First-principles data

* Sc4InC2As in P-6m2: r²SCAN imaginary part of the interband dielectric function at 3 eV 8.2, imaginary part of the interband dielectric function at 5 eV 7.9
* Pt-Au-Zn compound Pt4AuZn in #123: r²SCAN number of electrons in occupied 5d states per Pt atom 9.1, centroid of the occupied Pt 5d PDOS (E_F = 0) -2.99 eV, number of electrons in occupied 5d states per Au atom 9.7, centroid of the occupied Au 5d PDOS (E_F = 0) -4.22 eV, number of electrons in occupied 3d states per Zn atom 10, centroid of the occupied Zn 3d PDOS (E_F = 0) -7.22 eV
* C2O2N2Br2 in #19: r²SCAN+rVV10 mean atomic volume 18 Å^3/atom [observed: volume = 18.27 Å³/atom (90 K, diffraction)]
* Sc2CoP (scandium cobalt phosphide) in #38: r²SCAN (remark: metallic, and in good metals electrons carry most of the heat) K/G 1.55, compressional wave velocity 6.66 km s⁻¹, v_t 3.92 km s⁻¹, average speed of sound 4.35 km s⁻¹, Debye temperature θ_D 506 K, lower limit of lattice thermal conductivity 1.2 W/m·K
* Ba2IrAgN (barium iridium silver nitride) in #123: r²SCAN+rVV10 G 33.0 GPa, Young's modulus 85.4 GPa, Poisson ratio 0.29, ρ_calc 7.84 g/cm^3, bulk modulus 60.9 GPa, universal anisotropy index A^U 3.4
* C16H13BrN2O2 in P-1: r²SCAN+rVV10 Br-site V_zz 73.8 ×10²¹ V/m², EFG asymmetry parameter η at the Br site 0.10, magnitude of C_Q(Br) 551 MHz, highest pure quadrupole resonance frequency of bromine 276 MHz
* K3Bi3US8 (potassium bismuth uranium sulfide) in #166: r²SCAN+rVV10 shifted to the HSE06 gap computed absorption edge offset above E_g 0.70 eV, threshold energy for direct absorption of 10 per micrometer 4.18 eV, direct optical absorption coefficient α at λ = 589 nm 0.00 per μm, maximum theoretical PV efficiency for a 0.5-micrometer-thick absorber (direct absorption only) 4.6 %
* Na2Ti9O19 in C2/m: r²SCAN mean atomic volume 12 Å^3/atom
* Cu-Ti-Al compound Cu2TiAl in #194: r²SCAN average imaginary part of the interband relative permittivity (800–2500 nm) 23
* Cs2PbCd2Te4 (cesium lead cadmium telluride) in #12: r²SCAN+rVV10 shifted to the HSE06 gap computed absorption edge offset above E_g 0.56 eV, threshold energy for direct absorption of 10 per micrometer 3.01 eV, direct optical absorption coefficient α at λ = 589 nm 0.00 per μm, maximum theoretical PV efficiency for a 0.5-micrometer-thick absorber (direct absorption only) 11.2 %
* Sr2ZnP2 (strontium zinc phosphide) in #72: r²SCAN non-SOC r2SCAN band gap 1.03 eV
* Ti3V5O16 (titanium vanadium oxide) in #8: HSE magnitude of the largest V magnetic moment within atomic spheres 0.82 μ_B
* C12H28O4P2PtS4 in #2: r²SCAN+rVV10 ΔE_hull 72 meV atom⁻¹, atomization energy per atom 4.20 eV per atom, ρ_calc 1.96 g/cm^3, energy of formation including the spin-orbit interaction -0.382 eV per atom
* Na2MnU2(C2O4)6·4H2O in #2: r²SCAN+U elastic constant C44 14.9 GPa, elastic constant C55 12.0 GPa, elastic constant C66 12.7 GPa, elastic constant C14 0.9 GPa, elastic constant C15 -2.8 GPa, elastic constant C16 -3.5 GPa
* Rb2HgZn2Cl6 in P-1: r²SCAN+rVV10 average partial charge on rubidium by Bader partitioning 0.87 e, average partial charge on mercury by Bader partitioning 0.01 e, average partial charge on zinc by Bader partitioning 1.16 e, average partial charge on chlorine by Bader partitioning -0.68 e
* CaSc5Pd6 in Cmmm: r²SCAN product of resistivity and electron mean free path along the least favourable axis 11.7 ×10⁻¹⁶ Ω m²